Calculated properties

Q: What does r²SCAN give for YZrSb (space group I4/mmm) (remark: the magnetic order is undecided)?
A: The net magnetic moment μ is 0.13 Bohr magnetons per atom.

Task: estimate the r²SCAN result for La2Ir2Zn (space group Immm).
Answer: shear modulus 23 GPa and modulus of elasticity in tension 66 GPa

Q: What does r²SCAN give for Li2RuTaO6 (space group Pc)?
A: The formation enthalpy is -2.19 eV per atom.

Task: estimate the r²SCAN result for CrN (space group P42/mmc).
Answer: net magnetic moment μ 0.00 Bohr magnetons per atom

Q: What does r²SCAN+U give for SrMoF4 (space group I4/mcm)?
A: The ρ is 4.51 g cm⁻³ and the formation energy ΔE_cp relative to the most competing phases is 109 meV per atom.

Task: estimate the r²SCAN+rVV10 result for RbWMo2S3 (space group Pm).
Answer: net magnetic moment μ 0.00 Bohr magnetons per atom

Q: What does r²SCAN give for BeGeV2O8 (space group P-4)?
A: The theoretical minimum vertical gap between the valence and conduction bands is 3.65 eV.

Task: estimate the a test of r²SCAN+U's magnetic order (no splitting calculated) result for Li2Fe3RuO8 (space group P4332).
Answer: mean altermagnetic spin-splitting energy calculated with the HSE06 hybrid functional 0.000 eV

Q: What does r²SCAN give for KFe2Ni2As4 (space group Pmma)?
A: The atomic volume is 22.9 Å³ per atom.

Q: What does PBE give for Sr2ScUO6 (space group I4/m)?
A: The formation enthalpy is -3.25 eV per atom.

Task: estimate the HSE06 result for Rb2Al2Sb2O7 (space group P-3m1).
Answer: theoretical band gap 4.59 eV

Task: estimate the HSE06 result for LiRaSeF (space group P4/nmm).
Answer: theoretical minimum vertical gap between the valence and conduction bands 4.21 eV

Q: What does r²SCAN give for HfW2O6 (space group P42/mnm)?
A: The theoretical band gap is 0.00 eV.

Q: What does r²SCAN give for Eu2Hf2O5S2 (space group I4/mmm) (remark: the magnetic order is undecided)?
A: The net magnetic moment μ is 1.09 Bohr magnetons per atom.

Task: estimate the vdW-DF3-opt2 result for KAgO (space group Cmme).
Answer: theoretical minimum vertical gap between the valence and conduction bands 1.53 eV

Task: estimate the PBE result for Ir2TiGa (space group Fm-3m).
Answer: ρ 14.16 g cm⁻³, formation energy ΔE_cp relative to the most competing phases 21 meV per atom, atomization energy per atom 6.30 eV per atom and Fermi-level density of states 1.58 per eV per atom

Q: What does HSE06 give for BiTh2O2 (space group I4/mmm)?
A: The theoretical band gap is 0.07 eV.

Task: estimate the PBE result for TmIn3 (space group Pm-3m).
Answer: formation enthalpy -0.36 eV per atom

Q: What does HSE06 give for ordered In0.5Al0.5N (space group I-42d)?
A: The theoretical band gap is 2.58 eV.
As measured, In0.5Al0.5N (alloy, wurtzite, P63mc) has an optical gap of 2.56 eV (film, sputtered on sapphire, degenerate n-type 10^20-10^21 cm-3, Burstein-Moss shifted).

Q: What does r²SCAN give for Zn3Ga2Te2O12 (space group C2)?
A: The net magnetic moment μ is 0.00 Bohr magnetons per atom.

Q: What does a study of an altermagnet's splitting in HSE06 (with r²SCAN+rVV10's k-mesh correction) give for BaFeON (space group I212121) (remark: from a coarse k-mesh)?
A: The mean altermagnetic spin-splitting energy calculated with the HSE06 hybrid functional is 0.081 eV.

Task: estimate the r²SCAN result for BaEuSi2O6 (space group P21).
Answer: shear modulus 31 GPa and modulus of elasticity in tension 80 GPa

Q: What does r²SCAN give for BaMg(CO3)2 (space group R-3)?
A: The formation enthalpy is -2.33 eV per atom.
In experiments on BaMg(CO3)2 (R-3c), the formation enthalpy is -2351 kJ/mol (298.15 K, temperature dependence of the solubility product).

Q: What does r²SCAN give for Ba2Mn2SnAs4 (space group P-4m2)?
A: The atomic volume is 26.2 Å³ per atom.

Q: What does HSE06 give for K2Hg5Cl12 (space group F-43m)?
A: The theoretical band gap is 2.54 eV.

Q: What does LDA give for Fe3As2P4 (space group Pnnm) (compare: mixture)?
A: The DFT-LDA atomic volume is 12.82 Å³ per atom and the LDA formation energy is -0.565 eV per atom.

Q: What does r²SCANh give for SbB2O4F (space group P31)?
A: The formation enthalpy is -2.32 eV per atom.

Task: estimate the r²SCAN result for FeW4N6 (space group P-3m1).
Answer: atomic volume 10.5 Å³ per atom

Task: estimate the r²SCAN result for ordered Mg0.5Zn0.5S (space group P63mc).
Answer: theoretical band gap 2.79 eV

Task: estimate the r²SCAN result for Pa2Co3Si (space group P63/mmc).
Answer: ρ 12.62 g cm⁻³, formation energy ΔE_cp relative to the most competing phases -61 meV per atom, atomization energy per atom 5.75 eV per atom and Fermi-level density of states 0.37 per eV per atom

Q: What does r²SCAN+rVV10 give for cubic Na3PSe4 (space group I-43m)?
A: The ρ is 3.64 g cm⁻³ and the atomization energy per atom is 3.12 eV per atom.

Q: What does r²SCAN+rVV10 give for CoSbS3 (space group Pnma)?
A: The gravimetric O2 uptake in the first step is 2.9 %.